Simulation summary

Calculations on monoclinic Na2CrCl4 (P21/c) with r2SCAN+U yield a V/N of 22.5 A^3/atom. In the lab, it shows a volume of 22.69 Å³/atom (diffraction).
Calculations on orthorhombic Ba4FeTaO8 (Cmmm) with r2SCAN+U yield a V/N of 15.8 A^3/atom.
Calculations on RbTiBr3 (P-1) with r2SCAN+U+rVV10 yield a V/N of 30.8 A^3/atom.
Calculations on Ba3InS4Cl (I4/mcm) with r2SCAN+rVV10 yield a V/N of 27.9 A^3/atom. In the lab, it shows a volume of 27.93 Å³/atom (296 K, diffraction).
Calculations on tetragonal NdZnAsO (P4/nmm) with r2SCAN yield a V/N of 18.4 A^3/atom.
Calculations on triclinic C8H8CaO8 (P-1) with r2SCAN+rVV10 yield a V/N of 9.3 A^3/atom.
With r2SCAN, we obtain for tetragonal NbP (I41md) a V/N of 16.0 A^3/atom.
With r2SCAN, we obtain for orthorhombic SrAl4O7 (Pmn21) a V/N of 13.3 A^3/atom. As measured, SrAl4O7 (C2/c) has a volume of 13.03 Å³/atom (diffraction).
With r2SCAN+rVV10, we obtain for Ba2SrS3 (P-3m1) a V/N of 30.8 A^3/atom.
With r2SCAN, we obtain for monoclinic AgPdF4 (C2/m) a V/N of 14.8 A^3/atom.
Calculations on TlBS3 (P21/c) with r2SCAN yield a V/N of 22.1 A^3/atom. When it is measured, the volume is 21.44 Å³/atom (diffraction).
With r2SCAN+U, we obtain for monoclinic YWO4 (C2) a V/N of 12.2 A^3/atom.
With r2SCAN+U, we obtain for Ba3FeSbO7 (I4mm) a V/N of 15.1 A^3/atom.
Calculations on palmierite-type Sr3V2O8 with r2SCAN yield a V/N of 14.1 A^3/atom. Experiment gives it a volume of 14.10 Å³/atom (diffraction).
With r2SCAN+rVV10, we obtain for defect chalcopyrite CdAl2Te4 a V/N of 32.3 A^3/atom.
With r2SCAN, we obtain for K2Na(NH2)3 (P42/m) a V/N of 12.5 A^3/atom. Experiment gives it a volume of 12.64 Å³/atom (diffraction).
Calculations on hexagonal BaSrAs2 (P-62m) with r2SCAN+rVV10 yield a V/N of 33.1 A^3/atom.
With r2SCAN+rVV10, we obtain for KTbGeS4 (P21) a V/N of 24.9 A^3/atom. As measured, it has a volume of 25.19 Å³/atom (298 K, diffraction).
Calculations on K2ZnO2 (Ibam) with r2SCAN yield a V/N of 16.7 A^3/atom.
With r2SCAN+U, we obtain for monoclinic Fe(TeO3)F (P21/c) a V/N of 13.5 A^3/atom. In the lab, it shows a volume of 13.11 Å³/atom (293 K, diffraction).
With r2SCAN, we obtain for Cd2SiO4 (Fddd) a V/N of 12.5 A^3/atom.
Calculations on rhombohedral AgCoS2 (R-3m) with r2SCAN yield a V/N of 17.2 A^3/atom.
With r2SCAN+rVV10, we obtain for monoclinic Cu2HgGeTe2Se2 (C2) a V/N of 25.4 A^3/atom.
Calculations on tetragonal W5Ge3 (I4/mcm) with r2SCAN yield a V/N of 15.1 A^3/atom.